First-principles data

N12 gives lead(II) oxide (space group Fm-3m) (on the lattice of BaO) a longitudinal wave velocity of the polycrystalline aggregate of 2.736 km s⁻¹, a polycrystalline shear wave velocity of 1.530 km s⁻¹ and a Debye temperature from elastic constants of 184.4 K. DFT (PBEsol) predicts that Ru6Ga5Sn intermetallic (space group Cmmm) has a V/N of 13.9 A^3/atom. PET-OMat-S (machine-learned potential) gives MnCoZn2 intermetallic (space group P4/mmm) a formation energy from the elements of -0.03 eV/atom. Experiment gives CdSiO3 (orthorhombic) a refractive index of 1.739 (at 589 nm). HSE06+BSE gives cadmium metasilicate (space group Pmma) a refractive index n at 589 nm with electron-hole interaction of 1.861. r2SCAN meta-GGA gives MgZn4O5 (space group Immm) a V/N of 9.7 A^3/atom. r2SCAN+rVV10 predicts that the lithium germanide Li8Ge (space group I4/mmm) has a density of electronic states g(E) within roughly 0.2 eV on either side of the Fermi level of 0.290 states/eV per atom. BEEF-vdW gives the lead nickel oxide Pb3Ni2O5 (space group Cmmm) a total magnetic moment per atom of 0.06 Bohr magnetons per atom. B3LYP gives CdHgSSe (space group Ima2) a calculated smallest valence-to-conduction band gap at the same k-point of 1.131 eV. SevenNet-l3i5 (machine-learned potential) gives kesterite Ag2ZnSiS4 (-3% biaxial strain in the (001) plane) a V/N of 21.0 A^3/atom. BEEF-vdW gives ZrNbCrC (space group P-6m2) a total magnetic moment per atom of 0.21 Bohr magnetons per atom. DFT (PBEsol) predicts that TiNbCo4Ag2 intermetallic (space group P-4m2) has a cell length a of 3.641 Å, a lattice parameter c of 7.787 Å, a ρ_calc of 9.529 g/cm3 and an average nearest-neighbour interatomic distance of 2.575 Å. RPA@r2SCAN predicts that TaAsSe (space group P4/nmm) has a formation energy from the elements of -0.29 eV/atom. r2SCAN meta-GGA predicts that Ba2ScAuSe6 (space group Fm-3m) has a ρ_calc of 5.906 g/cm3, an average nearest-neighbour interatomic distance of 2.789 Å, a cell length a of 10.37 Å and an average Se-site bond length (2 nearest neighbors) of 2.591 Å. LAK predicts that Si5GeC4 (space group Imm2) has a density of electronic states g(E) within roughly 0.2 eV on either side of the Fermi level of 0.067 states/eV per atom. r2SCAN meta-GGA gives Pb5HgS3Te3 (space group P3m1) a photon energy at which the absorption coefficient reaches 10 μm⁻¹ of 1.188 eV, a reflectivity R(λ = 589 nm) of 51.61 %, a refractive index at 589 nm of 5.079, an optical constant k at λ = 589 nm of 2.243, a refractive index at 193 nm of 1.222 and an optical constant k at λ = 193 nm of 1.556. PET-OMat-S (machine-learned potential) predicts that the zirconium titanium nitride ZrTi7N4 (space group Amm2) (+1.6% uniaxial strain along [100]) has an elastic strain energy of 3.323 meV atom⁻¹ and an applied uniaxial stress (σ > 0 for tension) of 5.092 GPa. Experimentally, SnS2 (P63mc) has a band gap of 2.22 eV (4-layer polytype, optical absorption). HSE06+D3 gives 4H-tin disulfide (space group P6_3mc) a calculated E_g of 2.31 eV. r2SCAN meta-GGA predicts that AsAl4B3N8 (space group P3m1) has a hole effective mass (harmonic mean over directions) of 2.622 m_e. DFT (PBEsol) gives the titanium vanadium oxide TiVO3 (space group R3c) a maximum local spin moment of 1.626 μ_B. PET-OMat-S (machine-learned potential) predicts that Sn4Si3 (space group R3m) has a bulk modulus B_0 of 48 GPa. DFT (PBEsol) predicts that the titanium gallium aluminum nitride Ti4GaAlN2 (space group P-6m2) has a V/N of 12.8 A^3/atom. r2SCAN meta-GGA gives SnGePb4 (space group P-3m1) a formation energy from the elements of 0.20 eV/atom. DFT (PBEsol) gives TiMnPd6 (space group P4/mmm) a stiffness matrix element C44 of 114.0 GPa, a Poisson's ratio (Hill) of 0.317, a longitudinal wave velocity of the polycrystalline aggregate of 5.294 km s⁻¹, a polycrystalline shear wave velocity of 2.739 km s⁻¹ and a Debye temperature from elastic constants of 375.3 K. PET-OMat-S (machine-learned potential) predicts that the barium copper phosphide Ba3Cu2P4 (space group C2/m) has a bulk modulus B_0 of 54 GPa. r2SCAN meta-GGA predicts that Rb2Al2BiAsH2 (space group Pm) (-0.8% uniaxial strain along [010]) has a CBM effective mass of 0.15 m_e. DFT (PBEsol) predicts that Lu5SbBi4 (space group I4/m) has a density of electronic states g(E) within roughly 0.2 eV on either side of the Fermi level of 0.159 states/eV per atom. r2SCAN meta-GGA gives the strontium copper oxide Sr3Cu2O5 (space group Cmmm) a formation energy from the elements of -2.11 eV/atom. optPBE-vdW gives the platinum copper phosphide Pt5CuP (space group P4/mmm) a density of electronic states g(E) within roughly 0.2 eV on either side of the Fermi level of 0.799 states/eV per atom. DFT-LDA gives BaSrSb2O6 (space group Cm) a CBM effective mass of 0.31 m_e. r2SCAN meta-GGA gives Hg3P2 (space group P42/nmc) a calculated E_g of 0.00 eV. HSE06 hybrid DFT predicts that Mg3TeSe2 (space group Immm) (+2% biaxial strain in the (010) plane) has a CBM effective mass of 0.26 m_e. Experimentally, unstrained Sb2S3 (orthorhombic layered stibnite, Pnma) has a band gap of 1.73 eV (single crystal, UV-visible absorption). r2SCAN+rVV10 gives stibnite (antimony trisulfide) (-1.5% biaxial strain in the (100) plane) a calculated E_g of 1.44 eV.